Calculations on LaAl2 (Cmmm) with DFT (PBEsol) yield a formation energy of -0.3 eV/atom. Experiment gives LaAl2 (Fd-3m) a formation enthalpy of -36 kcal/mol (298 K).
Calculations on ordered CuIn₀.₅Ga₀.₅O₂ (C2/m, #12) with DFT-LDA yield a formation energy of -1.4 eV/atom.
Calculations on AlInCdO₄ (R3m, #160) with DFT-LDA yield a formation energy of -2.1 eV/atom.
With DFT (PBEsol), we obtain for Sn2HfNbO6 (Fm-3m) a formation energy of -2.3 eV/atom.
With PBE+D3(BJ), we obtain for ordered ZnS₀.₅Se₀.₅ (P4̄m2, #115) a formation energy of -0.8 eV/atom.
Calculations on CdSnO₂ (P4/nmm, #129) with MACE-MPA-0 (machine-learned potential) (remark: doubtful: it includes the strain energy of another functional's geometry) yield a formation energy of -1.1 eV/atom.
With DFT (r2SCAN), we obtain for MoTiLi₂O₆ (Pmm2, #25) (remark: doubtful: it includes the strain energy of another functional's geometry) a formation energy of -2.5 eV/atom.
Calculations on ReNbS₄ (P6̄m2, #187) with DFT-LDA (remark: doubtful: it includes the strain energy of another functional's geometry) yield a formation energy of -0.9 eV/atom.
Calculations on ordered Zr₀.₅Ti₀.₅Te₂ (Cmc2₁, #36) with PET-OMAD-S (machine-learned potential) (remark: doubtful: it includes the strain energy of another functional's geometry) yield a formation energy of -0.6 eV/atom.
Calculations on ordered In₁.₅Ga₁.₅N₂As (P3m1, #156) with DFT (r2SCAN) (remark: doubtful: it includes the strain energy of another functional's geometry) yield a formation energy of 0.0 eV/atom.
Calculations on MgAgAs-type SnAuSc with DFT (PBEsol) yield a formation energy of -0.8 eV/atom.
With PBE+U, we obtain for FeMnRb₂F₆ (P4/mmm, #123) a formation energy of -2.9 eV/atom.
With DFT (r2SCAN), we obtain for CdBa₂GeO₅ (Pmm2, #25) a formation energy of -2.1 eV/atom.
With SevenNet-l3i5 (machine-learned potential), we obtain for PdCo₄ (Cmcm, #63) a formation energy of 0.0 eV/atom.
Calculations on InCuCo₂ (P3m1, #156) with LAK (remark: doubtful: it includes the strain energy of another functional's geometry) yield a formation energy of 0.4 eV/atom.
Calculations on Li3PO4 (Pnma) with DFT (PBE) yield a formation energy of -2.4 eV/atom. Measurements on Li3PO4 (Pmn21) find a formation enthalpy of -2096 kJ/mol (powder, 298.15 K, evaluated thermochemical data).